Computed values

trigonal BN3Sc2 (P-3m1) by GGA-PBEsol (remark: without LO-TO splitting) -> highest optical phonon frequency at Γ 744 cm^-1
CsBr (Pm-3m), on the lattice of CsCl by GGA-PBEsol (remark: without LO-TO splitting) -> highest optical phonon frequency at Γ 97 cm^-1; vs measured: unstrained CsBr (Pm-3m): highest zone-centre phonon = 76.39 cm⁻¹ (measured phonon dispersion)
rhombohedral InN2Y (R-3m) by HSE06@PBE -> calculated smallest direct gap 2.748 eV
orthorhombic Ge4TaTi (F222) by GGA-PBE -> calculated band gap 0.00 eV
hexagonal MoNbS4 (P-6m2), +1% strain along [11-20], no Poisson relaxation by PBE+D3(BJ) -> density of states within about 0.2 eV of the Fermi energy 0.433 states/eV per atom, strain energy 0.938 meV/atom, uniaxial stress σ (positive in tension) 1.958 GPa
Eu2Cu2RuP4 (Ibam) by PBE+U -> length of lattice vector a 9.410 Å, cell length b 11.86 Å, c lattice constant 5.830 Å
cubic TeZr (Fm-3m) by revTPSS -> cell volume per atom 24.7 Å³ per atom; vs measured: TeZr (P-6m2): volume = 23.68 Å³/atom (diffraction)
trigonal CdHgMgS3 (P3m1) by HSE -> calculated band gap 1.78 eV
tetragonal Fe2MnNi3 (P4/mmm), under biaxial strain of +1% in the (001) plane, other dimensions fixed by GGA-PBEsol -> average nearest-neighbor distance 2.477 Å, minimum first-shell distance around Fe 2.477 Å, maximum distance from Fe to its first-shell neighbors 2.519 Å
hexagonal La2O3 (P-3m1), under biaxial strain of -1.6% in the (0001) plane by PET-OMAD-S (machine-learned potential) (remark: doubtful: it relaxed to a cell whose proportions differ from the given one's by over 8%) -> strain energy 4.085 meV/atom, average in-plane stress (σ_xx + σ_yy)/2 (tensile > 0) -1.575 GPa
trigonal MoNbS2Se2 (P3m1) by DFT-LDA -> cell volume per atom 18.7 Å³ per atom
alpha-GeTe (R3m), under biaxial strain of +2% in the (0001) plane, other dimensions fixed by PET-OMat-S (machine-learned potential) -> wavenumber of the lowest-lying optical phonon at the Brillouin zone centre (negative if imaginary) 90.32 cm^-1
Ge2Si (I-4m2), +2% biaxial strain in the (001) plane, other dimensions held by r²SCAN -> average nearest-neighbor distance 2.444 Å, minimum first-shell distance around Ge 2.437 Å, maximum distance from Ge to its first-shell neighbors 2.475 Å
TaTi3Si2Ge2 (Pmmm), +4.5% uniaxial strain along [010], other dimensions held by GGA-PBE -> density of states within about 0.2 eV of the Fermi energy 0.650 states/eV per atom, strain energy 14.64 meV/atom, uniaxial stress σ (positive in tension) 6.538 GPa
diamond-cubic Ge (Fd-3m) by WC -> empirical Vickers hardness estimate 6.997 GPa, polycrystalline P-wave velocity 4.978 km/s, transverse wave speed c_T in a polycrystalline solid 2.974 km/s, θ_D from elastic constants 344.4 K; vs measured: Knoop hardness = 780 kgf/mm² (diamond, 300 K), longitudinal speed of sound = 5400 m/s (low frequency), transverse speed of sound = 3.1 km/s (293 K), Debye temperature = 374 K
rhombohedral InO4ScZn (R3m), +1.5% uniaxial deformation along [1-100] by HSE -> calculated band gap 3.43 eV